DFT results

RhPt<sub>3</sub> in I4/mmm by r²SCAN => formation energy -0.03 eV atom⁻¹
Al<sub>31</sub>BN<sub>32</sub> in P-43m by r²SCAN => formation energy -1.57 eV atom⁻¹
Ge<sub>23</sub>O<sub>44</sub>(CO<sub>4</sub>) in C2 by r2SCANh => formation energy -1.73 eV atom⁻¹
NbTeSe in R3m by r2SCAN+rVV10 => formation energy -0.77 eV atom⁻¹
vacancy-ordered double perovskite Rb<sub>2</sub>PdBr<sub>6</sub> in Fm-3m by r2SCAN+rVV10 => formation energy -1.15 eV atom⁻¹
Tb<sub>4</sub>P<sub>3</sub> in R-3m by r2SCAN+D4 => formation energy -1.59 eV atom⁻¹
KPt6TlB2 in P6/mmm by r2SCAN+rVV10 => formation energy -0.31 eV atom⁻¹
KPd5Sb3 in Cmcm by r²SCAN => formation energy -0.51 eV atom⁻¹
Sr<sub>8</sub>Nb<sub>8</sub>O<sub>24</sub>N in Pmm2, NM calculation by r²SCAN => formation energy -3.00 eV atom⁻¹
K<sub>2</sub>CaPbO<sub>4</sub> in P2/m by r2SCAN+rVV10 => formation energy -1.93 eV atom⁻¹
zinc-blende InAs in F-43m by HSE => formation energy -0.35 eV atom⁻¹ [experimental value: formation enthalpy = -60 kJ/mol, or -0.311 eV per atom (at 298 K, by tin solution calorimetry)]
intermetallic DyPd5Ga in P4/mmm, tetragonal by r²SCAN => formation energy -0.76 eV atom⁻¹
ScSn<sub>2</sub> in I4<sub>1</sub>/amd by r²SCAN => formation energy -0.47 eV atom⁻¹
La2InH2 in I4/mmm by r²SCAN => formation energy -0.73 eV atom⁻¹
W<sub>3</sub>I<sub>7</sub> in P2<sub>1</sub>/c by r²SCAN => formation energy -0.24 eV atom⁻¹
Ga<sub>4</sub>V<sub>2</sub>O<sub>9</sub> in C2/m by r2SCAN+U => formation energy -2.29 eV atom⁻¹
Pd<sub>5</sub>CdSe in P4/mmm by r²SCAN => formation energy -0.32 eV atom⁻¹
Sr<sub>16</sub>Mn<sub>7</sub>Mo<sub>8</sub>AsO<sub>48</sub> in P1 by r2SCAN+U => formation energy -2.62 eV atom⁻¹
CaSn<sub>3</sub>O<sub>4</sub> in P-62c by r²SCAN => formation energy -1.76 eV atom⁻¹
Nb<sub>6</sub>Pd<sub>7</sub> in R-3m by r²SCAN => formation energy -0.16 eV atom⁻¹
AgCu<sub>2</sub>PS<sub>4</sub> in Pmn2<sub>1</sub> by HSE06+D3 => formation energy -0.35 eV atom⁻¹
PrNiIn<sub>4</sub> in Cmcm by r2SCAN+rVV10 => formation energy -0.48 eV atom⁻¹
Sr<sub>4</sub>Ga<sub>3</sub>Ge in Pmm2 by r2SCAN+rVV10 => formation energy -0.56 eV atom⁻¹
Ti<sub>5</sub>In<sub>2</sub> in P2<sub>1</sub>/m by r²SCAN => formation energy -0.20 eV atom⁻¹
HfBi in P4/nmm by r2SCAN+D4 => formation energy -0.24 eV atom⁻¹
rock-salt ThC in Fm-3m, no spin by r²SCAN => formation energy -0.41 eV atom⁻¹ [experimental value: ThC (Fm-3m): formation enthalpy = -123.8 kJ/mol (298 K, standard enthalpy of formation)]
Ti<sub>3</sub>SnC<sub>4</sub> in Pm-3m by r²SCAN => formation energy -0.21 eV atom⁻¹
Y<sub>2</sub>O<sub>2</sub>Te in I4/mmm by HSE => formation energy -3.14 eV atom⁻¹
NaCl-type GdTe by r²SCAN => formation energy -1.56 eV atom⁻¹
SrGaSn in P6<sub>3</sub>/mmc by GGA-PBEsol => formation energy -0.58 eV atom⁻¹
Sr<sub>3</sub>Fe<sub>2</sub>O<sub>5</sub> in Immm by HSE => formation energy -2.34 eV atom⁻¹
FeSbSe in P21/c by r2SCAN+rVV10 => formation energy -0.17 eV atom⁻¹